Computed values

At the DFT (PBEsol) level, Ta3PdPt2 (P4/mmm) shows a volume of 15.8 Å³/atom.

According to DFT (PBEsol), Sn2GeC5 (Amm2) has a volume of 12.1 Å³/atom.

At the PET-OMat-S (machine-learned potential) level, tetragonal Cu3AsTe4 (I-42m) shows a volume of 27.2 Å³/atom.

At the DFT (PBEsol) level, γ′-Ni3Al (Pm-3m) shows a volume of 10.9 Å³/atom.

According to TM, tetragonal ZrPtGe2 (P4/nmm) has a volume of 16.9 Å³/atom.

According to SevenNet-l3i5 (machine-learned potential), tetragonal ZrPt5Cu2 (I4/mmm) has a volume of 15.1 Å³/atom.

At the r2SCAN meta-GGA level, cubic InSbTe2 (Fd-3m) shows a volume of 32.1 Å³/atom.

According to Stillinger-Weber (force field), rhombohedral ordered HgSe0.125Te0.875 (R3m) has a volume of 33.0 Å³/atom.

At the r2SCAN meta-GGA level, BaAuAl (Pnma) shows a volume of 29.4 Å³/atom.

According to r²SCAN+D3(BJ), monoclinic S (P2_1/c) (external pressure of 8 GPa) has a volume of 18.6 Å³/atom. Measurements on S (P21/c) at ambient pressure find a volume of 26.50 Å³/atom (diffraction).

At the DFT (PBEsol) level, monoclinic HfTaW2O8 (C2/m) shows a volume of 11.6 Å³/atom.

At the HSE06 hybrid DFT level, Ta5WMn4 (P4/mmm) (at 3 GPa) shows a volume of 14.5 Å³/atom.

At the r²SCAN+D3(BJ)-ATM level, V4ZnC2As (P-6m2) (+1.5% uniaxial strain along [11-20]) shows a volume of 11.8 Å³/atom.

At the PET-OMat-S (machine-learned potential) level, hexagonal Ni3Sb (P6_3/mmc) (external pressure of 10 GPa) shows a volume of 12.2 Å³/atom. In experiments on Ni3Sb (Pmmn) at ambient pressure, the volume is 13.02 Å³/atom (diffraction).

According to r2SCAN meta-GGA, SrAuS2 (R-3m) (remark: doubtful: the cell's symmetry or starting geometry may have kept it from a lower structure) has a volume of 33.1 Å³/atom.

At the HSE06 hybrid DFT level, orthorhombic Ti3NbW2Ag2 (Pmm2) (external pressure of 3 GPa) shows a volume of 16.5 Å³/atom.

At the PET-OMAD-S (machine-learned potential) level, hexagonal La3RhPd2Ga3 (P-62m) shows a volume of 20.7 Å³/atom.

At the SevenNet-0 (machine-learned potential) level, ZrNi5As (P4/mmm) shows a volume of 13.3 Å³/atom.

At the r²SCAN+D3(BJ) level, monoclinic C8H5NiS5 (P2_1) shows a volume of 13.8 Å³/atom. In the lab, C8H5NiS5 (P21) shows a volume of 14.36 Å³/atom (293 K, diffraction).

At the rVV10 level, trigonal ZrPt4Se8Te2 (P3m1) shows a volume of 23.6 Å³/atom.

At the r²SCAN+rVV10 level, LiCdBi (Cmcm) shows a volume of 23.9 Å³/atom.

At the PET-OMAD-S (machine-learned potential) level, tetragonal YZnPb2 (P4/nmm) shows a volume of 24.2 Å³/atom.

According to BEEF-vdW, Ta2W3Mo4 (P-3m1) has a volume of 16.4 Å³/atom.

At the GFN1-xTB (tight binding) level, monoclinic CdPb4Te2Se3 (Cm) shows a volume of 27.6 Å³/atom.

According to DFT (PBEsol), tetragonal SmMnGe (P4/nmm) has a volume of 19.2 Å³/atom.

At the WC level, β′-TaRu (external pressure of 4 GPa) shows a volume of 15.4 Å³/atom. Experiment gives TaRu (P4/mmm) at ambient pressure a volume of 15.37 Å³/atom (diffraction).

According to HSE06 hybrid DFT, RbLiMoO4 (P31c) (+0.5% biaxial strain in the (0001) plane) has a volume of 18.6 Å³/atom.

At the r2SCAN meta-GGA level, Hf4ZrTi3O4 (Cm) (-1.6% biaxial strain in the (010) plane) shows a volume of 13.9 Å³/atom.

At the rigid-ion Morse (force field) level, scheelite-type ZrGeO4 (biaxially strained by -1% in the (001) plane) shows a volume of 10.4 Å³/atom. Measurements on unstrained ZrGeO4 (I41/a) find a volume of 10.41 Å³/atom (diffraction).

According to DFT (PBEsol), orthorhombic Ni2CuIn5 (Imm2) has a volume of 19.3 Å³/atom.

At the PET-OMat-S (machine-learned potential) level, monoclinic Ga2Al3AsSb4 (Cm) (uniaxial strain ε = +2% along [010]) shows a volume of 29.1 Å³/atom.

At the r2SCAN meta-GGA level, orthorhombic NiPt3Te4 (Fmmm) (biaxially strained by +1% in the (001) plane) shows a volume of 26.1 Å³/atom.